DFT results

rSCAN gives Os2 Se5 [C2/m] (remark: doubtful: it includes the strain energy of another functional's geometry) a ΔH<sub>f</sub> of 0.1 eV per atom.
PBEsol gives BaCu2Ni [R3m] a wavenumber of the lowest-lying optical phonon at the Brillouin zone centre (negative if imaginary) of 44.83 1/cm, an ab-plane electron-phonon resistivity at 300 K of 9.044 μΩ·cm, a phonon-induced electrical resistivity in the c direction at 300 K of 43.43 μΩ·cm, an electron-phonon mass enhancement parameter λ of 0.228 and a mean free path of electrons at 300 K of 10.69 nm.
r2SCAN gives Ag1 Au2 I1 Se3 Te1 [Cm] (uniaxial [001] strain of +3%) a maximum distance from Au to its first-shell neighbors of 3.397 Å and a mean lateral strain ε<sub>lat</sub> of -0.967 %.
SevenNet-0 (machine-learned potential) predicts that Rh1 Sc1 Zn4 [F-43m] has a longitudinal wave velocity of the polycrystalline aggregate of 3.981 km s⁻¹, a polycrystalline transverse sound velocity of 1.356 km s⁻¹ and a Debye temperature from elastic constants of 184.7 K.
HISS gives Mn1 Pt5 [Cmmm] ((010) biaxial strain, ε = -2%) a net magnetic moment μ of 1.1 μB/atom.
optB88-vdW predicts that Se6 Ti1 Zr1 [Pm] has a ΔH<sub>f</sub> of -1.0 eV per atom.
PET-OMat-S (machine-learned potential) gives As1 Sb1 Sr1 [Cmcm] a cell volume per atom of 29 Å³ per atom.
TASK predicts that Sn3Mg3Se5Te [P3m1] has a hole effective mass m<sub>h</sub>* harmonically averaged over directions of 0.597 mₑ.
HSE06 gives orthorhombic tridymite (SiO2) [C2221] (-3% uniaxial strain along [001], other dimensions held) an average nearest-neighbour interatomic distance of 1.603 Å, a shortest O–neighbor distance in the first coordination shell of 1.596 Å and a maximum distance from O to its first-shell neighbors of 1.612 Å.
vdW-DF3-opt1 gives Bi2 O1 Sr4 [I4/mmm] a calculated lowest direct bandgap of 0.997 eV.
PBEsol predicts that Ce1 Cu1 Ge1 [P6<sub>3</sub>/mmc] ((0001) biaxial strain, ε = -1.6%) has a cell parameter a of 4.133 Å, a unit-cell parameter c of 7.911 Å, a D<sub>calc</sub> of 7.842 g/cm3, an average nearest-neighbour interatomic distance of 2.624 Å, a shortest Ce–neighbor distance in the first coordination shell of 3.099 Å and a maximum distance from Ce to its first-shell neighbors of 3.099 Å. In experiments on unstrained Ce1 Cu1 Ge1 (P63/mmc), a = 4.311, c = 7.933 Å (diffraction).
r2SCAN+D3(BJ) gives ZrSiO4 [I41/amd] (+4.5% biaxial strain in the (110) plane) a wavenumber of the lowest-lying optical phonon at the Brillouin zone centre (negative if imaginary) of 157.3 1/cm, an average electronic part of the relative permittivity of 3.966 and a n<sub>avg</sub> (long-wavelength limit, mean over directions) of 1.992. Experiment gives unstrained ZrSiO4 (zircon, I41/amd) an electronic permittivity of 3.84 (at optical frequencies, approximate) and a refractive index of 1.96 (at 589 nm, average over directions).